First-principles data

crystal; symmetry; system; functional; remark; result; measured
Nb₂Ru₃Ag intermetallic; R3̄m; -; PET-OMat-S (machine-learned potential); -; ΔH_f 0.23 eV atom⁻¹; -
rhombohedral BaBiO3; R-3; -; r2SCAN; -; computed E_g (direct) 1.050 eV; -
Cs2TlNiF6; Fm-3m; -; r2SCAN; -; net magnetization 0.10 μB/atom; -
LaBiO3; R3c; +1% uniaxial strain along [0001]; PBEsol; -; "a 6.221 Å; c lattice constant 14.97 Å; ρ 7.858 g/cm³; average nearest-neighbor distance 2.292 Å; shortest center-to-vertex distance in the La coordination polyhedron 2.369 Å; longest La bond length in the first coordination shell 2.487 Å"; -
gallium aluminum oxide GaAlO₃; Cm; -3% biaxial strain in the (001) plane; PBEsol; -; effective mass of electrons 0.33 m0; -
manganese(II) selenide; P6₃/mmc; at 4 GPa; r2SCAN; "not the ground state; doubtful: it relaxed to a cell whose proportions differ from the given one's by over 8%"; "density of states N(E) averaged over approximately E_F ± 0.2 eV 0.148 states/eV per atom; spin polarization near E_F 3.20 %; maximum site-projected spin moment 4.464 μB"; -
indium gallium aluminum oxide InGaAl₂O₆; R3; -; WC; -; computed electronic band gap 2.97 eV; -
gadolinium iron zinc carbide Gd₂Fe₁₄Zn₃C₂; C2/m; -; PBE+U; -; ΔH_f -0.04 eV atom⁻¹; -
BiGaPAs; P3m1; -; PBEsol; -; cell volume per atom 27.0 Å³/atom; -
Hf₂ZrGeO₈; P2/m; -1% biaxial strain in the (001) plane; PBEsol; -; effective mass of electrons 0.55 m0; -
ordered Sn₀.₅Si₀.₅O₂; I4₁md; +1% uniaxial strain along [001], other dimensions held; MACE-MPA-0 (machine-learned potential); -; "E(ε) − E(0) 1.712 meV per atom; uniaxial stress (tension positive) 5.241 GPa"; -
antiperovskite Ca3NBi; Pm-3m; -; LDA; -; min. optical phonon freq. at Γ (imag. as negative) 95.82 1/cm; -
ordered ReS₁.₅Se₀.₅; P3m1; on the lattice of W2S3Se; PBE+D3(BJ); -; net magnetization 0.05 μB/atom; -
CoFe intermetallic; Cmmm; -3% biaxial strain in the (001) plane; PBE; -; cell volume per atom 11.0 Å³/atom; unstrained CoFe (Pm-3m): volume = 11.66 Å³/atom (diffraction)
lithium bismuth arsenide Li₆BiAs; P4/mmm; -; r2SCAN; "doubtful; without LO-TO splitting"; top zone-centre optical mode 417 1/cm; -
lanthanum scandate; P3m1; -; SevenNet-0 (machine-learned potential); doubtful: the cell is unstable against strain in DFT; "elastic stiffness constant C11 148.0 GPa; elastic stiffness constant C12 146.7 GPa; elastic stiffness constant C13 52.11 GPa; elastic stiffness constant C33 96.04 GPa; elastic stiffness constant C44 41.97 GPa"; -
magnesium zinc nitride Mg₂ZnN₂; I4/mmm; -; PET-OMat-S (machine-learned potential); -; bulk elastic modulus 107 GPa; -
AgZn intermetallic; R3̄m; -; PBE+D3(BJ); doubtful; mean carrier speed at the Fermi energy 11.78 10⁵ m/s; -
MnFe2; Cmme; +1.6% biaxial strain in the (100) plane; MEAM (force field); -; cell volume per atom 12.1 Å³/atom; -
yttrium scandium nitride YSc₂N₃; C2/m; +0.5% biaxial strain in the (001) plane; r2SCAN; without LO-TO splitting; top zone-centre optical mode 620 1/cm; -
In2GaAl2Sb5; Cm; -1.5% biaxial strain in the (001) plane; r2SCAN; -; "a 14.59 Å; unit-cell edge length b 4.400 Å; c lattice constant 10.97 Å; ρ 5.158 g/cm³; average nearest-neighbor distance 2.685 Å; shortest center-to-vertex distance in the Al coordination polyhedron 2.650 Å"; -
BaNiIn₄ intermetallic; Pmma; -; PBE; -; cell volume per atom 26.1 Å³/atom; -
RuPdTiSi6; P3m1; -; PBE; doubtful: it includes the strain energy of another functional's geometry; ΔH_f -0.25 eV atom⁻¹; -
double perovskite Sr₂NiTeO₆; C2/m; -; PBE; -; net magnetization 0.20 μB/atom; -